In5N4 (#166) / LDA (VWN) / electronic DOS in a window of about ±0.2 eV centered on the Fermi energy 0.082 states/eV per atom
KLiTe (#62) / DFT-r2SCAN / lowest q = 0 optical phonon frequency ν_opt (minus sign if imaginary) 52.72 cm-1 / mean high-frequency relative permittivity 4.293 / zero-frequency electronic refractive index (directional average) 2.072
lithium hydride (#160), biaxially strained by -3% in the (0001) plane / rev-vdW-DF2 / cell volume per atom 7.7 Å3/atom; vs experiment: unstrained LiH (Fm-3m): volume = 8.16 Å³/atom (diffraction)
HfNb (Fd-3m) / DFT-PBEsol (remark: without LO-TO splitting) / highest-frequency Γ mode without LO–TO splitting 166 cm-1
InRhF6 (#148) / DFT-PBEsol / cell volume per atom 13.2 Å3/atom
AgHg2GaTe4 (#121) / r2SCAN+D3(BJ)-ATM+SOC / formation energy -0.26 eV atom⁻¹
Rb2CdF4 (#139), +1.6% biaxial strain in (001), no Poisson relaxation / DFT-r2SCAN / mean nearest-neighbor separation 2.369 Å / smallest first-neighbour distance of cadmium 2.201 Å / first-shell Cd bond distance (max.) 2.240 Å
Ga2AlP3 (#119), +1.5% biaxial strain in (001), no Poisson relaxation / MS2 / computed lowest direct band-gap energy E_dir 2.107 eV
FeMn4 (#87), cell parameters taken from FeNi4 / SevenNet-0 (machine-learned potential) (remark: without LO-TO splitting) / highest-frequency Γ mode without LO–TO splitting 257 cm-1
ScGaAl2N4 (#160) / DFT-PBEsol / static dielectric constant κ 10.4
Pd3Ag (#166) / DFT-PBEsol / computed band gap 0.00 eV
YAlSi2O7 (#5) / DFT-PBEsol / lowest q = 0 optical phonon frequency ν_opt (minus sign if imaginary) 109.7 cm-1 / mean high-frequency relative permittivity 3.304 / zero-frequency electronic refractive index (directional average) 1.818